Computed values

Calculations on C8H26Al2N4 (P-1) with SevenNet-0+D3(BJ) (machine-learned potential) yield a volume per atom of 8.4 Å3/atom. With HSE, we obtain for Ba2SiSe2S2 (P21/m) a volume per atom of 29.0 Å3/atom. With GGA-PBEsol, we obtain for CaAs (Fm-3m) a volume per atom of 26.0 Å3/atom. Measurements on CaAs (P-62m) find a volume of 26.39 Å³/atom (diffraction). With GGA-PBEsol, we obtain for Bi2O2Se (I4/mmm) (uniaxial [100] strain of -1.6%) a volume per atom of 18.2 Å3/atom. When unstrained Bi2O2Se (I4/mmm) is measured, the volume is 18.49 Å³/atom (diffraction).